Calculated properties

Bi₂Ge₃O₉ (P6₃/m, No. 176); vdW-DF3-opt2; elastic modulus C33 79.7 GPa; elastic modulus C44 26.8 GPa; elastic modulus C66 42.5 GPa
chalcopyrite InLiTe₂; HSEsol; volume 32 Å^3/atom
F₅Nb (C2/m, No. 12); vdW-DF2; heat of formation -3.4 eV atom⁻¹ [expt.: formation enthalpy = -1810 kJ/mol (298 K)]
rock-salt FRb; DFT-HSE06; lattice parameter along the a axis 5.691 Å [expt.: a = 5.652 Å (fcc, 298 K)]
Eu₂Ge₂OS₆Zn (P4̄2₁m, No. 113); DFT-PBE; spin magnetic moment of Eu 6.71 μB
Ga₅O₁₂Y₃ (Ia3̄d, No. 230); r2SCANh; T_Debye 587 K [expt.: Debye temperature = 585 K (garnet, from elastic constants)]
Mg3Al2Si3O12 (Ia-3d); vdW-DF-cx; heat of formation -3.0 eV atom⁻¹ [expt.: formation enthalpy = -6282.1 kJ/mol, or -3.2555 eV/atom (pyrope, 298 K)]
Ag₂I₄MoO₁₄ (C2/c, No. 15); revPBE+D3; volume 15 Å^3/atom [expt.: volume = 14.80 Å³/atom (293 K, diffraction)]
YVO4 (I41/amd); vdW-DF2 (remark: without LO-TO splitting); top zone-centre optical mode 850 1/cm [expt.: highest zone-centre phonon = 891 cm⁻¹ (powder, FT-Raman)]
cubic O₂Th, r²SCAN-relaxed geometry; RPA; bulk elastic modulus 207 GPa [expt.: bulk modulus = 193 GPa (fluorite)]
La₂O₇Ti₂ (P2₁, No. 4); rVV10; volume 13 Å^3/atom [expt.: volume = 12.65 Å³/atom (diffraction)]
D023 HfAl3 (I4/mmm); r2SCAN+rVV10; crystal cohesive energy 4.92 eV atom⁻¹
L21 AlHfNi₂; MS2; spin magnetic moment of Ni 0.00 μB
C₄CdK₂N₄ (Fd3̄m, No. 227); vdW-DF-cx; bulk elastic modulus 15 GPa
half-Heusler HfNiSn; MACE-MPA-0 (a learned potential that was trained on PBE), at its own relaxed structure and not DFT's; heat of formation -0.6 eV atom⁻¹
FeLa₄S₁₀Sb₂ (Pbcm, No. 57); PBE0; calculated lowest direct bandgap 2.84 eV